Computed values

compound, symmetry, system, method, remark, theoretical E_gap [eV], experiment
monoclinic ScGaTa2O8, "Cm, monoclinic", -, HSE06, -, 5.41, -
tetragonal Nb2Pd3Ag, "P4mm, tetragonal", in the unit cell of Hf2Pd3Ag, HSE06, -, 0.00, -
trigonal LaHfPO6, "P312, trigonal", in the unit cell of LaHfSbO6, HSE06, -, 4.32, -
tetragonal LiNbPt2, "P4/mmm, tetragonal", -1% biaxial strain parallel to (001), PBEsol+DMFT, -, 0.00, -
orthorhombic Ca2GeSe4, "Cmmm, orthorhombic", -, mBJ, -, 0.49, -
trigonal NbPt2SSe5, "P3m1, trigonal", -, LDA, -, 0.00, -
monoclinic Zn3SnSi2O8, "C2/m, monoclinic", -, PBEsol, -, 2.24, -
tetragonal K3CrO8, "I-42m, tetragonal", -, RS-DDH, -, 5.41, -
CsCl-type yttrium monoantimonide, -, -, vdW-DF-cx, -, 0.00, -
trigonal cobalt(II) metaphosphate, "P-31m, trigonal", -, B1WC, not the ground state, 3.60, -
monoclinic AgGe2Te3, "C2/c, monoclinic", -1% biaxial strain parallel to (010), r²SCAN, -, 0.00, -
trigonal PdRu7Ge4, "P-3m1, trigonal", -, HSE06, -, 0.00, -
orthorhombic zinc silicon nitride, -, "+1.5% shear, axes [001] and [100]", r²SCAN, -, 3.89, -
orthorhombic YIn3AlN5, "Imm2, orthorhombic", -, PBEsol, -, 0.35, -
rhombohedral In2NSb, "R3m, rhombohedral", "+1.5% shear, axes [0001] and [11-20]", r²SCAN, -, 0.00, -
L21 Co2MnGa, -, +1.2% biaxial strain parallel to (001), PBEsol, -, 0.00, "unstrained Co2MnGa (L2_1 full Heusler, Fm-3m): band gap 0 eV (metallic, no gap)"
Ba6Se4S, C2/m, +2% biaxial strain in the (100) plane, r²SCAN, -, 0.00, -
tetragonal LaTa2Si2, "I4/mmm, tetragonal", -, HSE06, -, 0.00, -
rhombohedral Mg2NiCu3, "R-3m, rhombohedral", -, HSE06, -, 0.00, -
tetragonal Ca2NiN2, "I4/mmm, tetragonal", "+3.6% shear, axes [001] and [110]", mBEEF, -, 1.03, -
ordered SnSe0.5Te0.5, -, isolated sheet, HSE06, -, 0.87, -
21R-SiC, R3m, +2.25% shear strain between [1-100] and [0001], GFN1-xTB (tight binding), -, 2.15, "unstrained SiC (21R, R3m): band gap 2.86 eV (exciton energy gap, at 4.2 or 6 K)"
cubic Ru3As, "Pm-3n, cubic", in the unit cell of Fe3As, PBEsol+SOC, -, 0.00, -
orthorhombic InAl5P6, "C222, orthorhombic", -0.75% biaxial strain parallel to (001), HSE06@PBE, -, 2.25, -